[GGA-PBEsol] SiO2 [P6222]: ΔEf = -2.85 eV/atom; vs experiment: SiO2 (phase not stated): formation enthalpy = -910.9 kJ/mol, or -3.147 eV/atom (298.15 K, solid)
[PET-OMat-S (machine-learned potential)] InZn₂La [Fm3̄m, #225] (remark: without LO-TO splitting): highest phonon wavenumber at q = 0 (without LO–TO splitting) = 146 cm⁻¹
[LDA] AgCN (silver cyanide) [R3m, #160], -1% biaxial strain in the (11-20) plane (remark: doubtful: it relaxed to a cell whose proportions differ from the given one's by over 8%): mh* (harmonic average over directions) = 1.140 m_0, strain energy Es = 3.071 meV atom⁻¹, ⟨σ∥⟩ (tension positive) = -3.022 GPa
[rVV10] CS2 [Cmce], +3% biaxial strain in the (010) plane: strain energy Es = 1.278 meV atom⁻¹, ⟨σ∥⟩ (tension positive) = 0.286 GPa
[rev-vdW-DF2] MoTa₂Te₆ [P6̄m2, #187]: near-Fermi-level density of states (DOS, window half-width ≈ 0.2 eV) = 0.648 states/eV per atom
[GGA-PBEsol] MnS (manganese sulfide) [P4₂/mnm, #136] (remark: not the ground state): cell volume per atom = 22.1 Å³ per atom; vs experiment: MnS (F-43m): volume = 21.95 Å³/atom (diffraction)
[r²SCAN] HgCu₂GeTe₄ [Aem2, #39]: near-Fermi-level density of states (DOS, window half-width ≈ 0.4 eV) = 0.295 states/eV per atom, configurational energy (I4̄2m ordering taken as zero) = 56.37 meV atom⁻¹
[rVV10] C₁₄H₈Se₂ [P2₁/c, #14]: calculated energy gap = 2.24 eV
[HSE] Zn₄ScZr [P6₃mc, #186], on the lattice of ScAgZn4: calculated energy gap = 0.00 eV
[GGA-PBEsol] chalcopyrite-type zinc tin antimonide, +3% uniaxial strain along [100]: cell volume per atom = 31.4 Å³ per atom
[PET-OMat-S (machine-learned potential)] Ni₃SnS₄ [P4̄3m, #215] (remark: without LO-TO splitting): highest phonon wavenumber at q = 0 (without LO–TO splitting) = 327 cm⁻¹
[PET-OMat-S (machine-learned potential)] Ce5P4S [Immm]: bulk modulus K = 69 GPa
[LAK] HgAg₂Yb₃Ge₃ [Imm2, #44] (remark: doubtful: it includes the strain energy of another functional's geometry): ΔEf = -0.38 eV/atom
[MS2] GaNbO₄ (gallium niobate) [Pnc2, #30] (remark: doubtful): electron effective mass = 1.41 m_0
[r²SCAN] ZrSnO₃ [Amm2, #38]: Im(ñ) at 193 nm = 2.039
[HSE] Li₃Dy₃Si₂Ge [P6̄2m, #189], on the lattice of Dy3Ag3Si2Ge: near-Fermi-level density of states (DOS, window half-width ≈ 0.2 eV) = 0.062 states/eV per atom, spin polarisation near the Fermi level = 19.64 %, largest single-site spin moment (m_max) = 5.043 μB